Computed values

Compound & Symmetry & Case & measured & Theory & Result \\
\hline
tetragonal Ti$_4$CN & I$\bar{4}$m2, tetragonal & - & - & r²SCAN & unit-cell parameter a 4.185 Å; lattice parameter c 8.909 Å; D$_{calc}$ 4.630 g/cc; mean nearest-neighbour (NN) spacing 2.078 Å \\
Sc2Co2Zn & Immm & - & - & r²SCAN & unit-cell parameter a 3.964 Å; b-axis length 5.202 Å; lattice parameter c 7.502 Å; D$_{calc}$ 5.865 g/cc; mean nearest-neighbour (NN) spacing 2.433 Å \\
orthorhombic PtCuF$_4$ & Immm, orthorhombic & [100] axis strained uniaxially by +1.5% & - & r²SCAN & unit-cell parameter a 2.953 Å; b-axis length 6.971 Å; lattice parameter c 7.749 Å; D$_{calc}$ 6.966 g/cc; mean nearest-neighbour (NN) spacing 1.941 Å; smallest first-neighbour distance of platinum 1.976 Å \\
tetragonal Cd$_2$OSe & I$\bar{4}$2d, tetragonal & P = 4 GPa & - & HSE06 & unit-cell parameter a 5.563 Å; lattice parameter c 10.73 Å; D$_{calc}$ 6.394 g/cc; mean nearest-neighbour (NN) spacing 2.293 Å; smallest first-neighbour distance of oxygen 2.187 Å; first-shell O bond distance (max.) 2.187 Å \\
trigonal GePb$_8$C$_3$ & P3m1, trigonal & (0001) biaxial strain, ε = -0.5% & - & r²SCAN+rVV10 & unit-cell parameter a 3.603 Å; lattice parameter c 27.57 Å; D$_{calc}$ 9.462 g/cc; mean nearest-neighbour (NN) spacing 2.441 Å; smallest first-neighbour distance of carbon 1.849 Å; first-shell C bond distance (max.) 2.288 Å \\
V2MoO8 & Cmm2 & - & a = 3.62, b = 19.4, c = 4.13 Å (diffraction, on the paper's own axes) & r²SCAN & unit-cell parameter a 3.655 Å; b-axis length 19.21 Å; lattice parameter c 4.074 Å; D$_{calc}$ 3.783 g/cc; mean nearest-neighbour (NN) spacing 1.729 Å \\
orthorhombic Na$_2$FeO$_4$ & Cmcm, orthorhombic & - & a = 5.675, b = 9.349, c = 7.16 Å (powder, diffraction cell quoted from ICSD 50478, on the paper's own axes) & PBEsol & unit-cell parameter a 5.773 Å; b-axis length 9.204 Å; lattice parameter c 7.158 Å; D$_{calc}$ 2.896 g/cc; mean nearest-neighbour (NN) spacing 1.845 Å \\
tetragonal MoRh & P4/mmm, tetragonal & (001) biaxial strain, ε = -2.4% & - & r²SCAN & unit-cell parameter a 2.662 Å; lattice parameter c 3.975 Å; D$_{calc}$ 11.72 g/cc; mean nearest-neighbour (NN) spacing 2.662 Å; smallest first-neighbour distance of rhodium 2.662 Å; first-shell Rh bond distance (max.) 2.738 Å \\